Simulation summary

orthorhombic GeTiO₄ (Cmmm, No. 65) by GW (G0W0@PBE) -> calculated direct gap Eg,dir 2.883 eV
rhombohedral MgSiAs₂ (magnesium silicon arsenide) (R3̄m, No. 166), (0001) plane strained biaxially by +3%, remaining dimensions unchanged by WC -> DOS within ~0.2 eV of EF 0.483 states/eV per atom, mean carrier speed at the Fermi energy 5.813 10⁵ m/s
KGaSSe, two-dimensional (2D) nanosheet by GGA-PBE (remark: doubtful) -> electron work function 5.79 eV
rhombohedral CdSnO₃ (cadmium metastannate) (R32, No. 155), -3% isotropic strain within the (112̄0) plane by GGA-PBE -> mean in-plane stress σ∥ (positive = tensile) -6.222 GPa
Ba2HgGa2O6 (R-3m) by GGA-PBEsol -> formation enthalpy -1.76 eV atom⁻¹
hexagonal WMoS₂Te₂ (P6̄m2, No. 187) by rev-vdW-DF2 -> lattice parameter a 3.344 Å, c-axis length 13.20 Å, density 7.782 g/cm³, average distance from each atom to its closest neighbor 2.583 Å
trigonal SrZn₂N₂ (P3̄m1, No. 164) by HSE06+D3(BJ) -> calculated Eg 1.51 eV; vs experimental value: band gap 1.6 eV (powder)
NiAs-type vanadium monosulfide by MS2 (remark: doubtful: it includes the strain energy of another functional's geometry) -> formation enthalpy -0.91 eV atom⁻¹; vs experimental value: formation enthalpy -188 kJ/mol (B8, 298 K)
BaSrHf2O6 (P4/mmm), -0.8% biaxial strain in the (001) plane by HSE06@PBE -> calculated direct gap Eg,dir 5.656 eV
titanium dioxide-II (Pbcn, No. 60), +0.75% isotropic strain within the (100) plane by GGA-PBE -> mean atomic volume 10.6 Å³/atom; vs experimental value: unstrained TiO2 (P42/mnm): volume 10.41 Å³/atom (diffraction)
orthorhombic Fe₅Co₃PtNi (Amm2, No. 38), -1% isotropic strain within the (001) plane by GGA-PBEsol -> DOS within ~0.2 eV of EF 1.036 states/eV per atom, spin polarization near EF -36.61 %, largest local magnetic moment (spin contribution) 2.591 μB, E_strained − E_unstrained 1.123 meV atom⁻¹, mean in-plane stress σ∥ (positive = tensile) -1.759 GPa
Ga2AlSb3 (Imm2), +1% uniaxial strain along [100] by GGA-PBE -> lowest zone-center optical phonon frequency (negative if imaginary) 52.01 cm⁻¹
orthorhombic SrCaSn₂O₆ (Imm2, No. 44) by rigid-ion Morse (force field) -> mean atomic volume 12.9 Å³/atom
orthorhombic FePO₄ (iron phosphate) (Cmcm, No. 63) by GGA-PBEsol (remark: doubtful: it includes the strain energy of another functional's geometry) -> formation enthalpy -1.86 eV atom⁻¹; vs experimental value: FePO4 (heterosite, Pnma): formation enthalpy -299.6 kcal/mol
wurtzite AlN (P63mc), +2% uniaxial strain along [11-20] by PET-MAD-S 1.6 (machine-learned potential) (remark: without LO-TO splitting) -> ω_max(Γ) 729 cm⁻¹; vs experimental value: AlN (F-43m): highest zone-centre phonon 646 cm⁻¹ (film, infrared spectroscopic ellipsometry)
trigonal ordered MoSe₁.₅Te₀.₅ (P3̄m1, No. 164), P3̄m1-ordered, unlike-pair fraction 24% by DFT-LDA (remark: doubtful: the gap is so narrow that the bands may be inverted) -> hole conductivity effective mass (directional harmonic mean) 1.558 m_e
monoclinic Pt₃PdSi₄ (Pm, No. 6), under uniaxial strain of -0.75% in the [100] direction by GGA-PBEsol -> longest Pt–neighbour distance in the first coordination sphere 2.916 Å, strain averaged over the two transverse directions 0.249 %
Ti2MoCu3 (P3m1) by PET-OMat-S (machine-learned potential) (remark: without LO-TO splitting) -> ω_max(Γ) 257 cm⁻¹
orthorhombic GaAl₂N₃ (Immm, No. 71), under uniaxial strain of +0.8% in the [100] direction by GGA-PBEsol -> lattice parameter a 2.929 Å, unit cell dimension b 4.091 Å, c-axis length 8.727 Å, density 5.263 g/cm³, average distance from each atom to its closest neighbor 2.033 Å, shortest N–X distance (X in the first shell) 2.027 Å
tetragonal Ru₃PtNiSi₅ (P4mm, No. 99) by GGA-PBE -> mean atomic volume 12.8 Å³/atom
calcite (calcium carbonate), sheared by +1.5% between the [11̄00] and [0001] axes by r²SCAN (remark: doubtful) -> average electron effective mass 1.80 m_e
ScGe2SbTe5 (P3m1), +3% biaxial strain in the (0001) plane, other dimensions held by DFT-LDA -> E_strained − E_unstrained 17.67 meV atom⁻¹, mean in-plane stress σ∥ (positive = tensile) 3.141 GPa
PdCoO₂ delafossite, at 12 GPa by GGA-PBE -> mean atomic volume 10.0 Å³/atom
tetragonal ordered Ga₀.₇₅In₀.₂₅N (I4/mmm, No. 139) by MACE-MPA-0 (machine-learned potential) -> lowest zone-center optical phonon frequency (negative if imaginary) -150.1 cm⁻¹
orthorhombic Cd₃BiSb (Cmme, No. 67) by SCAN -> DOS within ~0.4 eV of EF 0.377 states/eV per atom
rhombohedral CaFe₂TiO₆ (R3, No. 146) by PBE+U -> largest local magnetic moment (spin contribution) 4.103 μB
orthorhombic B₅P₂As₂Sb (Imm2, No. 44) by GFN1-xTB (tight binding) -> θD from elastic constants 682.1 K
Hg8S5Se3 (P3m1), -0.8% uniaxial strain along [0001] by GGA-PBEsol -> E_strained − E_unstrained 0.355 meV atom⁻¹, tension-positive uniaxial stress -0.501 GPa
trigonal InGaPSb (P3m1, No. 156), -0.5% isotropic strain within the (0001) plane by GGA-PBEsol -> strain perpendicular to the (0001) plane 0.228 %
monoclinic CaFe₃V₄O₁₂ (C2/m, No. 12) by PBE+U -> lattice parameter a 10.57 Å, unit cell dimension b 7.479 Å, c-axis length 7.492 Å, lattice parameter β (conventional cell) 134.6 °
cubic barium stannate (Pm3̄m, No. 221), P4mm symmetry prior to optimization by GW (G0W0@PBE) -> calculated Eg 2.06 eV; vs experimental value: band gap 3.1 eV (perovskite)
orthorhombic Bi₂Se₃ (bismuth selenide) (Pnma, No. 62), at 1.5 GPa by GFN1-xTB (tight binding) -> mean atomic volume 24.6 Å³/atom; vs experimental value: Bi2Se3 (Pnma) at ambient pressure: volume 28.11 Å³/atom (diffraction)